{"formula": "La4Ni2O9", "sg": "#134", "xc": "r2SCAN+U", "remark": "the magnetic order is undecided", "maximum magnetic moment on an individual atom [Bohr magnetons]": 1.21, "saturation magnetic polarisation Js [T]": 0.12, "abs((N_↑ − N_↓)/(N_↑ + N_↓)) at EF [%]": 100, "magnetic energy difference ΔE = E_other − EFM (lowest-energy other order) [meV per magnetic atom]": 8}
{"formula": "Mg3W2O10", "sg": "#60", "xc": "r2SCAN+U", "remark": "the magnetic order is undecided", "maximum magnetic moment on an individual atom [Bohr magnetons]": 0.84, "saturation magnetic polarisation Js [T]": 0.14, "magnetic energy difference ΔE = E_other − EFM (lowest-energy other order) [meV per magnetic atom]": 0.0}
{"formula": "ScZr2As", "sg": "P42/n", "xc": "r²SCAN", "maximum magnetic moment on an individual atom [Bohr magnetons]": 0.23, "saturation magnetic polarisation Js [T]": 0.00, "abs((N_↑ − N_↓)/(N_↑ + N_↓)) at EF [%]": 0.00, "magnetic energy difference ΔE = E_other − EFM (lowest-energy other order) [meV per magnetic atom]": -6}
{"formula": "VW8O25", "sg": "P21/m", "xc": "r²SCAN", "maximum magnetic moment on an individual atom [Bohr magnetons]": 0.96, "saturation magnetic polarisation Js [T]": 0.04, "abs((N_↑ − N_↓)/(N_↑ + N_↓)) at EF [%]": 32, "magnetic energy difference ΔE = E_other − EFM (lowest-energy other order) [meV per magnetic atom]": 12}
{"formula": "NaCrF6", "sg": "#62", "xc": "r2SCAN+U+rVV10", "remark": "the magnetic order is undecided", "maximum magnetic moment on an individual atom [Bohr magnetons]": 0.85, "saturation magnetic polarisation Js [T]": 0.12, "magnetic energy difference ΔE = E_other − EFM (lowest-energy other order) [meV per magnetic atom]": 0.0}
{"formula": "Ni29Al5P5", "sg": "#47", "xc": "r²SCAN", "remark": "the magnetic order is undecided", "maximum magnetic moment on an individual atom [Bohr magnetons]": 0.35, "saturation magnetic polarisation Js [T]": 0.04, "abs((N_↑ − N_↓)/(N_↑ + N_↓)) at EF [%]": 28, "magnetic energy difference ΔE = E_other − EFM (lowest-energy other order) [meV per magnetic atom]": -1}
{"formula": "TaVO4", "sg": "#109", "xc": "r2SCAN+U", "maximum magnetic moment on an individual atom [Bohr magnetons]": 1.54, "saturation magnetic polarisation Js [T]": 0.35, "magnetic energy difference ΔE = E_other − EFM (lowest-energy other order) [meV per magnetic atom]": 6}
{"formula": "Ba2Co2O5", "sg": "#74", "xc": "r2SCAN+U", "maximum magnetic moment on an individual atom [Bohr magnetons]": 2.92, "saturation magnetic polarisation Js [T]": 0.00, "magnetic energy difference ΔE = E_other − EFM (lowest-energy other order) [meV per magnetic atom]": -102}
{"formula": "ThCr2Si2-type LaCo2P2", "xc": "r²SCAN", "remark": "the magnetic order is undecided", "maximum magnetic moment on an individual atom [Bohr magnetons]": 0.70, "saturation magnetic polarisation Js [T]": 0.00, "abs((N_↑ − N_↓)/(N_↑ + N_↓)) at EF [%]": 0.00, "magnetic energy difference ΔE = E_other − EFM (lowest-energy other order) [meV per magnetic atom]": -1, "measured": "ordered moment 0.44 μB (for Co, by neutron diffraction, on a polycrystal), saturation moment per atom 0.16 μB"}
{"formula": "Fe2GaSb", "sg": "#187", "xc": "r²SCAN", "maximum magnetic moment on an individual atom [Bohr magnetons]": 2.69, "saturation magnetic polarisation Js [T]": 0.00, "abs((N_↑ − N_↓)/(N_↑ + N_↓)) at EF [%]": 0.00, "magnetic energy difference ΔE = E_other − EFM (lowest-energy other order) [meV per magnetic atom]": -57}
{"formula": "L10 CoPt", "sg": "P4/mmm", "xc": "r²SCAN", "maximum magnetic moment on an individual atom [Bohr magnetons]": 2.20, "saturation magnetic polarisation Js [T]": 1.07, "abs((N_↑ − N_↓)/(N_↑ + N_↓)) at EF [%]": 59, "magnetic energy difference ΔE = E_other − EFM (lowest-energy other order) [meV per magnetic atom]": 25, "measured": "ordered moment 1.7 μB (for Co, on a powder), net moment 1.2 μB/atom"}
{"formula": "CaFe3O(PO4)3", "sg": "P21/m", "xc": "r2SCAN+U", "remark": "the magnetic order is undecided", "maximum magnetic moment on an individual atom [Bohr magnetons]": 4.02, "saturation magnetic polarisation Js [T]": 0.24, "magnetic energy difference ΔE = E_other − EFM (lowest-energy other order) [meV per magnetic atom]": -72}
{"formula": "TiSbTe", "sg": "#129", "xc": "r²SCAN", "maximum magnetic moment on an individual atom [Bohr magnetons]": 0.90, "saturation magnetic polarisation Js [T]": 0.00, "abs((N_↑ − N_↓)/(N_↑ + N_↓)) at EF [%]": 0.00, "magnetic energy difference ΔE = E_other − EFM (lowest-energy other order) [meV per magnetic atom]": -20}
{"formula": "Mg3GaV4P16O48", "sg": "#3", "xc": "r2SCAN+U", "remark": "the magnetic order is undecided", "maximum magnetic moment on an individual atom [Bohr magnetons]": 2.26, "saturation magnetic polarisation Js [T]": 0.01, "magnetic energy difference ΔE = E_other − EFM (lowest-energy other order) [meV per magnetic atom]": -3.7}
{"formula": "NiMnO3", "sg": "C2/m", "xc": "r2SCAN+U", "maximum magnetic moment on an individual atom [Bohr magnetons]": 2.69, "saturation magnetic polarisation Js [T]": 0.68, "magnetic energy difference ΔE = E_other − EFM (lowest-energy other order) [meV per magnetic atom]": -30, "measured": "NiMnO3 (R-3): ordered moment 2.2 μB (for Mn, neutron diffraction); NiMnO3 (ilmenite, R-3): saturation magnetisation 0.126 T (298 K)"}
{"formula": "Sr8ScV3O16", "sg": "P-1", "xc": "r2SCAN+U", "remark": "the magnetic order is undecided", "maximum magnetic moment on an individual atom [Bohr magnetons]": 0.75, "saturation magnetic polarisation Js [T]": 0.06, "magnetic energy difference ΔE = E_other − EFM (lowest-energy other order) [meV per magnetic atom]": -1}
{"formula": "La4IrCu2Si3HCl", "sg": "#156", "xc": "GGA-PBEsol", "remark": "the magnetic order is undecided", "maximum magnetic moment on an individual atom [Bohr magnetons]": 0.09, "saturation magnetic polarisation Js [T]": 0.02, "abs((N_↑ − N_↓)/(N_↑ + N_↓)) at EF [%]": 10}
{"formula": "In18RuMoReO36", "sg": "P3", "xc": "r²SCAN", "remark": "the magnetic order is undecided", "maximum magnetic moment on an individual atom [Bohr magnetons]": 1.64, "saturation magnetic polarisation Js [T]": 0.05, "magnetic energy difference ΔE = E_other − EFM (lowest-energy other order) [meV per magnetic atom]": 0.0}
{"formula": "Mg8Ni15RhO24", "sg": "#8", "xc": "r2SCAN+U", "maximum magnetic moment on an individual atom [Bohr magnetons]": 1.71, "saturation magnetic polarisation Js [T]": 0.81}
{"formula": "SrCa3Ni13", "sg": "#160", "xc": "r²SCAN", "remark": "the magnetic order is undecided", "maximum magnetic moment on an individual atom [Bohr magnetons]": 0.65, "abs((N_↑ − N_↓)/(N_↑ + N_↓)) at EF [%]": 58, "magnetic energy difference ΔE = E_other − EFM (lowest-energy other order) [meV per magnetic atom]": 2}
{"formula": "ZnNiP2S6", "sg": "P21/c", "xc": "r2SCAN+rVV10", "maximum magnetic moment on an individual atom [Bohr magnetons]": 1.43, "saturation magnetic polarisation Js [T]": 0.00, "magnetic energy difference ΔE = E_other − EFM (lowest-energy other order) [meV per magnetic atom]": -9}
{"formula": "MgFeAl2Cr2O8", "sg": "#44", "xc": "r²SCAN", "maximum magnetic moment on an individual atom [Bohr magnetons]": 3.23, "saturation magnetic polarisation Js [T]": 0.00, "magnetic energy difference ΔE = E_other − EFM (lowest-energy other order) [meV per magnetic atom]": -37}
{"formula": "V5TcNi2", "sg": "#115", "xc": "r²SCAN", "maximum magnetic moment on an individual atom [Bohr magnetons]": 0.48, "saturation magnetic polarisation Js [T]": 0.24, "abs((N_↑ − N_↓)/(N_↑ + N_↓)) at EF [%]": 36, "magnetic energy difference ΔE = E_other − EFM (lowest-energy other order) [meV per magnetic atom]": 9}
{"formula": "Bi2CoIrSe2", "sg": "#4", "xc": "r2SCAN+rVV10", "remark": "the magnetic order is undecided", "maximum magnetic moment on an individual atom [Bohr magnetons]": 0.29, "saturation magnetic polarisation Js [T]": 0.01, "abs((N_↑ − N_↓)/(N_↑ + N_↓)) at EF [%]": 38, "magnetic energy difference ΔE = E_other − EFM (lowest-energy other order) [meV per magnetic atom]": 1}
{"formula": "Ni9IrGe2", "sg": "#65", "xc": "r²SCAN", "maximum magnetic moment on an individual atom [Bohr magnetons]": 0.79, "saturation magnetic polarisation Js [T]": 0.40, "abs((N_↑ − N_↓)/(N_↑ + N_↓)) at EF [%]": 58, "magnetic energy difference ΔE = E_other − EFM (lowest-energy other order) [meV per magnetic atom]": 20}
{"formula": "L21 Co2ZnGe", "xc": "r²SCAN", "maximum magnetic moment on an individual atom [Bohr magnetons]": 0.76, "saturation magnetic polarisation Js [T]": 0.00, "abs((N_↑ − N_↓)/(N_↑ + N_↓)) at EF [%]": 0.00, "magnetic energy difference ΔE = E_other − EFM (lowest-energy other order) [meV per magnetic atom]": -33}
{"formula": "SrCo3Rh3As4", "sg": "#187", "xc": "r²SCAN", "maximum magnetic moment on an individual atom [Bohr magnetons]": 1.38, "saturation magnetic polarisation Js [T]": 0.00, "abs((N_↑ − N_↓)/(N_↑ + N_↓)) at EF [%]": 0.00, "magnetic energy difference ΔE = E_other − EFM (lowest-energy other order) [meV per magnetic atom]": -22}
{"formula": "GdAg8In7Te12Se4", "sg": "#1", "xc": "r2SCAN+rVV10", "remark": "the magnetic order is undecided", "maximum magnetic moment on an individual atom [Bohr magnetons]": 7.01, "saturation magnetic polarisation Js [T]": 0.08, "magnetic energy difference ΔE = E_other − EFM (lowest-energy other order) [meV per magnetic atom]": -1}
{"formula": "Ru2Si2O9", "sg": "#8", "xc": "r2SCAN+rVV10", "maximum magnetic moment on an individual atom [Bohr magnetons]": 1.08, "saturation magnetic polarisation Js [T]": 0.00, "magnetic energy difference ΔE = E_other − EFM (lowest-energy other order) [meV per magnetic atom]": -153}
{"formula": "HfMnHg2", "sg": "#129", "xc": "r²SCAN", "maximum magnetic moment on an individual atom [Bohr magnetons]": 4.24, "saturation magnetic polarisation Js [T]": 0.00, "abs((N_↑ − N_↓)/(N_↑ + N_↓)) at EF [%]": 0.00, "magnetic energy difference ΔE = E_other − EFM (lowest-energy other order) [meV per magnetic atom]": -6}
{"formula": "Mn2Cr(BO3)3", "sg": "#15", "xc": "HSE", "remark": "the magnetic order is undecided", "maximum magnetic moment on an individual atom [Bohr magnetons]": 3.33, "magnetic energy difference ΔE = E_other − EFM (lowest-energy other order) [meV per magnetic atom]": -7}
{"formula": "Cu2Mn3(AsO4)3", "sg": "#15", "xc": "r2SCAN+U", "remark": "the magnetic order is undecided", "maximum magnetic moment on an individual atom [Bohr magnetons]": 4.27, "saturation magnetic polarisation Js [T]": 0.64, "magnetic energy difference ΔE = E_other − EFM (lowest-energy other order) [meV per magnetic atom]": -48}